DFT results

Within r2SCAN meta-GGA, cubic nickel diphosphide in #205 is found to have a volume per atom of 13.4 Å³ per atom. In the lab, NiP2 (C2/c) shows a volume of 14.50 Å³/atom (diffraction). barium metaniobate in #60 was studied in MACE-MPA-0 (machine-learned potential) (remark: without LO-TO splitting), where its highest-frequency Γ mode without LO–TO splitting equals 869 1/cm. In2Al2PAs3 in Cmmm (at 8 GPa) was studied in r2SCAN meta-GGA, where its lattice constant a equals 7.560 Å, its cell length b equals 10.57 Å, its c-axis lattice parameter equals 3.747 Å, its density equals 5.983 g/cc, its avg. NN distance rNN equals 2.627 Å and its shortest bond length from In to its first coordination sphere equals 2.605 Å. Within WC, Rh5Pd in #164 is found to have a DOS within ~0.2 eV of EF of 1.461 states/eV per atom. Within GGA-PBEsol, W4Ru2CoCu in #38 (uniaxial strain ε = +1% along [001]) is found to have a volume per atom of 14.0 Å³ per atom. Within DFT-LDA, Li2Lu2Pd2SiGe in #160 is found to have a hole effective mass (harmonic mean over directions) of 0.236 m_e. Cs6TeSO8F2 in #216 (biaxially strained by +3% in the (111) plane) was studied in r2SCAN meta-GGA, where its electron effective mass equals 0.89 m_e. Sr3Sc2O7 in #139 (biaxially strained by -0.75% in the (001) plane) was studied in SOGGA, where its volume per atom equals 14.1 Å³ per atom.